With r2SCAN, we obtain for rhombohedral IGZO (InGaZnO4) in No. 160 a volume of 11.7 Å³ per atom.

Calculations on monoclinic MnGe3SSe3 in No. 8 with r2SCAN (remark: not the ground state) yield a volume of 21.7 Å³ per atom.

With LDA, we obtain for hexagonal ZrNbGe2 in No. 187 (at 5 GPa) a volume of 17.9 Å³ per atom.

Calculations on C3H3IN2O3 in P21/m (at 4.5 GPa) with HSE06+D3(BJ) yield a volume of 10.4 Å³ per atom.

Calculations on triclinic CF5NS2 in No. 2 (at 1.5 GPa) with r2SCAN+D3(BJ) yield a volume of 13.1 Å³ per atom. In the lab, CF5NS2 (P-1) at ambient pressure shows a volume of 15.72 Å³/atom (diffraction).

With r2SCAN+rVV10, we obtain for tetragonal Ta4Pt5Pd in No. 123 (+4.5% axial strain in the [100] direction) a volume of 16.1 Å³ per atom.

Calculations on tetragonal La3FeSn in No. 99 with PBEsol yield a volume of 27.5 Å³ per atom.

Calculations on L12 Pt3Ag in Pm-3m with vdW-DF3-opt2 yield a volume of 15.6 Å³ per atom. In the lab, Pt3Ag (Pm-3m) shows a volume of 14.83 Å³/atom (diffraction).